DFT results

| compound | space group | case | functional | result | observed |
|---|---|---|---|---|---|
| manganous sulfide (MnS) | R-3m, rhombohedral | - | r²SCAN+rVV10 | volume 17 Å³ per atom | MnS (F-43m): volume 21.95 Å³/atom (diffraction) |
| Sn2Co4CuMn | P4/mmm, tetragonal | +1.5% biaxial strain in the (001) plane | DFT (PBEsol) | density of states within about 0.4 eV of the Fermi level 0.905 states/eV per atom; spin polarisation near the Fermi level -14.99 %; largest spin moment on one atom 3.079 μB; energy relative to the unstrained cell 0.164 meV/atom; mean in-plane stress, positive in tension 0.393 GPa | - |
| FrAg2CuSe2 | C2/m | - | mBJ | theoretical band gap 2.4 eV | - |
| α-nickel(II) molybdate | - | +2.4% biaxial strain in the (100) plane, other dimensions held | hybrid DFT (HSE06) | magnetic moment 0.3 μB per atom | - |
| Al4Ni3Ag | P4/mmm, tetragonal | - | DFT (PBEsol) | lowest optical phonon at the zone centre (negative if imaginary) 105.4 cm⁻¹ | - |
| FeCs2BrF6 | I4/mmm, tetragonal | +1.2% uniaxial strain along [110] | MACE-MPA-0 (machine-learned potential) | volume 21 Å³ per atom | - |
| Mg3TeSe2 | Immm, orthorhombic | - | WC | hole mass (harmonic mean over directions) 0.464 m_e | - |
| Sn2NbTiAs2 | P4mm, tetragonal | +4.5% biaxial strain in the (001) plane | LAK | density of states within about 0.2 eV of the Fermi level 0.427 states/eV per atom | - |